ordered Al<sub>0.75</sub>Ga<sub>0.25</sub>P (space group P-43m, no. 215) | PET-OMAD-S (machine-learned potential) | compression modulus: 82 GPa
CsCl-type IrGa (space group Pm-3m, no. 221) | PET-OMAD-S (machine-learned potential) | compression modulus: 220 GPa
gallium phosphide (GaP) | DFT (PBEsol) | compression modulus: 85 GPa; vs experimental value: bulk modulus 88.3 GPa
TiSiC2 (space group R3m), +1% uniaxial strain along [1-100] | DFT (PBEsol) | compression modulus: 186 GPa
scheelite-type barium tungstate | DFT (PBEsol) | compression modulus: 63 GPa; vs experimental value: bulk modulus 57 GPa
L10 AuCu (space group P4/mmm, no. 123) | PET-OMAD-S (machine-learned potential) | compression modulus: 155 GPa; vs experimental value: AuCu (alloy, Fm-3m): bulk modulus 163 GPa ((C11+2C12)/3 from measured elastic constants)
B2 MgAg (space group Pm-3m, no. 221) | DFT (PBEsol) | compression modulus: 73 GPa; vs experimental value: bulk modulus 68.6 GPa (beta', single crystal, 77 K, from single-crystal elastic constants)
ordered W<sub>0.5</sub>Mo<sub>2.5</sub>Pt (space group P-4m2, no. 115) | DFT (PBEsol) | compression modulus: 296 GPa
rocksalt nickel hydride | PET-OMAD-S (machine-learned potential) | compression modulus: 240 GPa; vs experimental value: bulk modulus 191 GPa (gamma2, fcc metal lattice with octahedral H (rocksalt), powder, 300 K, x-ray diffraction equation of state)
rutile tin dioxide | DFT (PBEsol) | compression modulus: 190 GPa; vs experimental value: bulk modulus 205 GPa
ε-titanium hydride | DFT-LDA | compression modulus: 159 GPa; vs experimental value: bulk modulus 142 GPa (powder, synchrotron X-ray diffraction to 90 GPa)
ordered Zr<sub>0.25</sub>Ti<sub>0.75</sub>O<sub>2</sub> (space group C222, no. 21) | DFT (PBEsol) | compression modulus: 190 GPa